First-principles data

We ran r2SCAN+rVV10 on NbMoMn3P5 in No. 31 (remark: the magnetic order is undecided) and found that its net spin moment is 0.00 μB per atom.

When YScZrO5 in Cmc21 is calculated with r²SCAN, the formation energy is -3.79 eV/atom.

When Nb3Fe3C in No. 227 (double counting: fixed, bands: pbesol, kelvin: 600) is calculated with PBEsol+DMFT at 600 K with a fixed double counting, the DMFT magnetic-ion character of the band-edge states (lesser of the two edge values, 0 if there is no gap or a broad band defines it) is 0.00 %.

When Cd2Ru2O7 in No. 227 is calculated with r²SCAN, the B0 is 181 GPa.

When NiAl2ZrN4 in No. 12 is calculated with r²SCAN, the V/N is 10.7 A^3/atom.

When MgSc2Se4 (Fd-3m) is measured, the band gap is 2.3 eV (powder, optical absorption) and the optical gap is 2.3 eV (a weak edge, below a stronger one near 2.8 eV, at 295 K, from a Tauc plot of absorption, on a powder). We ran HSE06 on spinel MgSc2Se4 in No. 227 and found that its calculated minimum direct band gap is 2.02 eV and its calculated electronic band gap Eg with SOC included is 1.86 eV.

When Zr3Fe2CoSn3 in No. 189 (double counting: fixed, bands: pbesol, kelvin: 600) is calculated with PBEsol+DMFT at 600 K with a fixed double counting, paramagnetic, the DMFT-calculated electronic gap of the paramagnet is 0.0 eV, the DMFT quasiparticle mass enhancement m*/mb is 1.79, the linear specific-heat coefficient γ (DMFT, per f.u.) is 29.8 mJ/(mol K²), the largest long-time local moment (z component, paramagnetic DMFT) is 0.73 μ_B and the largest instantaneous local magnetic moment along one axis from DMFT is 1.92 μ_B.

When MnScZrS4 in Imma is calculated with r²SCAN, the V/N is 21.2 A^3/atom.

We ran r²SCAN on FeAl2 in No. 227 and found that its shear elastic modulus is 66 GPa and its Young's modulus E is 167 GPa.

We ran r2SCAN+rVV10 on Sn5Nb2O6 in No. 2 (spin polarization neglected) and found that its formation energy is -1.70 eV/atom.

We ran r2SCAN+rVV10 on HgZn2In4Se9 in No. 1 and found that its V/N is 27.0 A^3/atom.

We ran r2SCAN+rVV10 on Cs2ErInBr6 in C2/c and found that its formation energy is -1.86 eV/atom.